DFT results

* Ga2Al3As5 (space group I-4m2), +0.8% (001) biaxial strain: GGA-PBE volume 23.8 Å³ per atom
* Ru2RhNi (space group Pmmm): GGA-PBEsol volume 12.7 Å³ per atom
* TaWMoP3 (space group Amm2): GGA-PBEsol volume 14.6 Å³ per atom
* SrPt2As2 (space group P4/nmm): GGA-PBE volume 20.5 Å³ per atom
* CoNiCu (space group I4mm): EAM (force field) volume 11.3 Å³ per atom
* hexagonal close-packed platinum: rev-vdW-DF2 volume 15.5 Å³ per atom [experiment: Pt (Fm-3m): volume 15.09 Å³/atom (diffraction)]
* Si4C (space group C2/m), under 3 GPa pressure: Tersoff (force field) (remark: doubtful: it relaxed to a cell whose proportions differ from the given one's by over 8%) volume 15.3 Å³ per atom
* layered hexagonal aluminium nitride (space group P63/mmc), under 10 GPa pressure: LAK volume 9.4 Å³ per atom [experiment: AlN (P63mc) at ambient pressure: volume 10.43 Å³/atom (diffraction)]
* In2NP (space group P3m1): DFT-LDA volume 19.6 Å³ per atom
* HfTi3N4 (space group C2/m), -3% (100) biaxial strain: GGA-PBE volume 9.8 Å³ per atom
* Cd2Hg3Se2Te3 (space group Imm2), -3% (001) biaxial strain: GGA-PBEsol volume 31.5 Å³ per atom
* InGa3Te4 (space group P3m1): DFT-LDA volume 30.4 Å³ per atom
* HfNb5N6 (space group P-6m2): PET-MAD-S 1.6 (machine-learned potential) volume 10.8 Å³ per atom
* SiGe (space group Pmma): Tersoff (force field) volume 21.3 Å³ per atom
* thortveitite-type manganese(II) pyrovanadate, under uniaxial strain of +2.4% in the [010] direction: GGA-PBE volume 12.8 Å³ per atom [experiment: unstrained Mn2V2O7 (C2/m): volume 12.85 Å³/atom (diffraction)]
* body-centered tetragonal zinc monoxide: WC volume 12.3 Å³ per atom [experiment: ZnO (P63mc): volume 11.80 Å³/atom (diffraction)]
* ScBN2 (space group P-6m2): rev-vdW-DF2 volume 14.2 Å³ per atom
* HfZrO4 (hafnium zirconate) (space group Cmmm), +3% (001) biaxial strain: PET-OMat-S (machine-learned potential) volume 13.5 Å³ per atom
* HfW2MoN4 (space group P-3m1): GGA-PBEsol volume 10.3 Å³ per atom
* TaW2MoS8 (space group P-6m2), -1% (0001) biaxial strain: PBE+D3(BJ) volume 17.4 Å³ per atom
* Ca3In2As4 (space group Pnnm), +1.5% (010) biaxial strain: MACE-MPA-0 (machine-learned potential) volume 27.1 Å³ per atom
* TaNbC2 (space group P-6m2), -0.75% (0001) biaxial strain: WC volume 11.2 Å³ per atom
* CuAl (space group Pm-3m): GGA-PBE volume 13.5 Å³ per atom [experiment: CuAl (C2/m): volume 14.03 Å³/atom (diffraction)]
* InGaPSb (space group P3m1): PBE+D3(BJ) volume 27.6 Å³ per atom
* CSi3 (space group P3m1): r²SCAN volume 14.7 Å³ per atom
* TiNb3Al2C2 (space group P-3m1), +2% biaxial strain in the (0001) plane: GGA-PBE volume 14.8 Å³ per atom
* Sn5C4Ge (space group R3m): MACE-MPA-0 (machine-learned potential) volume 18.4 Å³ per atom
* In3AsSb2 (space group I-4m2): GGA-PBE volume 33.9 Å³ per atom
* CoGa3 (space group P42/mnm), under uniaxial strain of -1% in the [001] direction: GGA-PBE volume 15.9 Å³ per atom [experiment: unstrained CoGa3 (P42/mnm): volume 15.33 Å³/atom (diffraction)]
* InAlN2 (space group P3m1): PET-MAD-S 1.6 (machine-learned potential) volume 12.9 Å³ per atom
* BaZnAsF (space group P4/nmm), under uniaxial strain of -1.6% in the [100] direction: r²SCAN volume 21.3 Å³ per atom
* Cs2PbSnBr6 (space group P4/mmm), under uniaxial strain of +3.6% in the [100] direction: CHGNet 0.3.0 (machine-learned potential) volume 43.4 Å³ per atom